Simulation summary

Calculations on orthorhombic TiNiGe [Pnma] with DFT (PBEsol) yield a lattice constant a of 6.179 angstrom, a b of 3.711 angstrom, a cell length c of 7.075 angstrom, a volumetric mass density of 7.336 g/cc, a mean distance to the closest neighbouring atom of 2.425 angstrom and a minimum interatomic distance of 2.343 angstrom. Experiment gives it a = 6.244, b = 3.747, c = 7.147 Å (powder, experimental cell quoted from ICSD 53862, on the paper's own axes) and a density of 7.11 g/cm³ (NiTiSi type, 293 K, X-ray density, X-ray diffraction).
With r2SCAN meta-GGA, we obtain for a neutral vacancy on the C sublattice (V(C)) (next to 6 Ta) in trigonal Ta₂NbC₃ [P3̄m1] (24-atom cell) an average displacement of first-nearest-neighbor atoms away from the defect site of 0.021 angstrom and a maximum displacement of a host atom from its unrelaxed position of 0.040 angstrom.
Calculations on Td-tungsten diselenide [Pmn2₁] with PBE+D3(BJ) yield a lattice constant a of 3.286 angstrom, a b of 5.902 angstrom, a cell length c of 12.60 angstrom, a volumetric mass density of 9.291 g/cc, a mean distance to the closest neighbouring atom of 2.546 angstrom and an average interlayer distance d of 6.301 angstrom. Experimentally, WSe2 (hexagonal, P63/mmc) has a density of 9.2 g/cm³ (298 K).
Calculations on neutral Se on the Mo site (Se(Mo)) (next to 6 S) in trigonal WMo₃S₄Se₄ [P3m1] (36-atom cell, from the pure elements) with PET-MAD-S 1.6+D3(BJ) (machine-learned potential) yield a formation enthalpy of 5.83 eV.